Calculated properties

Calculations on Cd5ZnS2Te4 (space group P3m1) with r²SCAN (remark: without LO-TO splitting) yield a highest phonon wavenumber at q = 0 (without LO–TO splitting) of 306 1/cm. Calculations on Mg2Zn4SeTe5 (space group P3m1) with PET-OMat-S (machine-learned potential) yield an elastic modulus C44 of 14.08 GPa, a Poisson's ratio (Voigt–Reuss–Hill average) of 0.310, a polycrystalline longitudinal elastic wave velocity vl of 3.619 km s⁻¹, a vt (polycrystal) of 1.900 km s⁻¹ and a Debye temperature from elastic wave velocities of 203.3 K. With HSE06+D3(BJ), we obtain for TiNb2WSe8 (space group Pmm2) a calculated band gap Eg of 0.00 eV. With rVV10, we obtain for C9Fe3O9Te2 (space group P-1) (under an applied pressure of 1.5 GPa) an atomic volume of 15.2 Å3/atom. In the lab, C9Fe3O9Te2 (P-1) at ambient pressure shows a volume of 17.23 Å³/atom (diffraction). Calculations on Pd2AgCu2In (space group P-6m2) with SevenNet-l3i5 (machine-learned potential) yield an elastic modulus C44 of 13.85 GPa, a Poisson's ratio (Voigt–Reuss–Hill average) of 0.417, a polycrystalline longitudinal elastic wave velocity vl of 3.966 km s⁻¹, a vt (polycrystal) of 1.494 km s⁻¹ and a Debye temperature from elastic wave velocities of 202.0 K. Calculations on KNi2IO6 (space group R3) with GGA-PBEsol (remark: not the ground state) yield a wavenumber of the lowest-lying optical phonon at the Brillouin zone centre (negative if imaginary) of 32.65 1/cm. Calculations on BaSnO3 (barium tin oxide) (space group R-3m) with GGA-PBEsol yield a G_Hill of 34.30 GPa, a Hill Young's modulus EH of 92.42 GPa, an elastic modulus C11 of 168.3 GPa, an elastic modulus C12 of 59.46 GPa and an elastic modulus C13 of 58.50 GPa. As measured, BaSnO3 (Pm-3m) has a Young's modulus of 244 GPa (powder, ultrasonic pulse-echo). As measured, BaSnO3 (cubic, Pm-3m) has a shear modulus of 99.9 GPa (ceramic). With HSE, we obtain for Ac2SH4 (space group R-3m) an E_form of -1.14 eV atom⁻¹. Calculations on Ta7W (space group Cmmm) with GGA-PBEsol yield a mean density of states in a window of roughly ±0.2 eV centred on EF of 1.159 states/eV per atom. With GGA-PBEsol, we obtain for MnCo5Tl6 (space group Cmmm) (+2% biaxial strain in the (001) plane, other dimensions held) a mean nearest-neighbor separation of 2.741 angstrom, a min. Co–1NN distance of 2.683 angstrom and a maximum first-shell bond length around cobalt of 3.224 angstrom. With LAK, we obtain for scheelite-type lutetium vanadate (under +2.25% shear between [001] and [100]) a calculated band gap Eg of 3.05 eV. As measured, unstrained LuVO4 (I41/amd) has a band gap of 3.8 eV (single crystal). Calculations on HfNbS2Te2 (space group P3m1) with LDA (remark: doubtful: it includes the strain energy of another functional's geometry) yield an E_form of -0.98 eV atom⁻¹. Calculations on monoclinic benzene (C6H6) (under an applied pressure of 4 GPa) with rVV10 yield a conduction-band effective mass of 1.04 mₑ. Calculations on Sb2Te3 (antimony tritelluride) (space group R-3c) with PET-OMAD-S (machine-learned potential) yield an atomic volume of 34.9 Å3/atom. Experimentally, Sb2Te3 (R-3m) has a volume of 31.24 Å³/atom (diffraction). Calculations on Bi2LaAlO6 (space group P4/mmm) with MS0 yield a mean density of states in a window of roughly ±0.2 eV centred on EF of 0.070 states/eV per atom. With r²SCAN, we obtain for IrNi7 (space group Fm-3m) (remark: doubtful) an atomic volume of 11.2 Å3/atom. Calculations on CrAg2 (space group Cmcm) with r²SCAN (remark: not the ground state) yield a net magnetization of 1.47 μ_B/atom. Calculations on CaCu2Se2 (space group P-3m1) with SevenNet-0 (machine-learned potential) yield a wavenumber of the lowest-lying optical phonon at the Brillouin zone centre (negative if imaginary) of 44.09 1/cm. Calculations on PbSn4Se5 (space group C2/m) (ε_biax = -1.2% in the (001) plane) with r²SCAN yield an atomic volume of 27.3 Å3/atom. Calculations on Fe2CoGe (space group P4/mmm) with r²SCAN (remark: doubtful) yield a G_Hill of 68.71 GPa, a Hill Young's modulus EH of 177.8 GPa, an elastic modulus C11 of 180.8 GPa, an elastic modulus C12 of 121.6 GPa, an elastic modulus C13 of 113.5 GPa and an elastic modulus C33 of 239.7 GPa. Calculations on AuZnI3 (space group C2/m) with GW (G₀W₀@r²SCAN) (remark: doubtful: the cell's symmetry or starting geometry may have kept it from a lower structure) yield a calculated lowest direct bandgap of 2.246 eV and a 50th-percentile optical transition energy of 6.682 eV. Calculations on NiPd2CuSn4 (space group C2/m) with r²SCAN yield a density ρ of 8.882 g/cm³, a mean nearest-neighbor separation of 2.607 angstrom, a unit cell dimension a of 12.75 angstrom, a unit-cell edge length b of 4.045 angstrom, a unit cell dimension c of 7.009 angstrom and an angle between the a and c axes of the conventional cell of 123.1 °. Calculations on NbCo2Ge (space group Fm-3m) with GGA-PBEsol (remark: without LO-TO splitting) yield a highest phonon wavenumber at q = 0 (without LO–TO splitting) of 202 1/cm. With PET-OMAD-S (machine-learned potential), we obtain for Au2InSb2 (space group P63/mmc) an E_form of -0.06 eV atom⁻¹. With r²SCAN, we obtain for Ba3Mg4Zn2Sb6 (space group P31m) an atomic volume of 31.4 Å3/atom. Calculations on Ag2TaPO6 (space group C2/m) with MS0 (remark: doubtful: it includes the strain energy of another functional's geometry) yield an E_form of -1.90 eV atom⁻¹. Calculations on LaTiNO2 (space group I212121) (ε_biax = +3% in the (001) plane) with r²SCAN yield an atomic volume of 12.8 Å3/atom. With r²SCAN, we obtain for Ge2Te3 (space group P1) (keeping the Sn2Te3 lattice) a mean nearest-neighbor separation of 2.749 angstrom and a d_avg (Ge site to first-shell neighbours) of 3.302 angstrom. Calculations on Ca4PBiS (space group I4mm) (under an applied pressure of 1 GPa) with MS0 yield a calculated band gap Eg of 1.27 eV. With AM05, we obtain for Zr2SiC (space group P63/mmc) a mean density of states in a window of roughly ±0.2 eV centred on EF of 0.357 states/eV per atom. With GW (G₀W₀@HSE06), we obtain for MgCdZnSe3 (space group P63mc) (under an applied pressure of 3 GPa) a calculated band gap Eg of 2.76 eV. Calculations on Mn3AsCl2Br (space group Pm) with r²SCAN yield a mean density of states in a window of roughly ±0.2 eV centred on EF of 0.518 states/eV per atom, an electron spin polarization in an energy window around EF of -81.99 % and a largest on-site spin moment of 4.457 μB.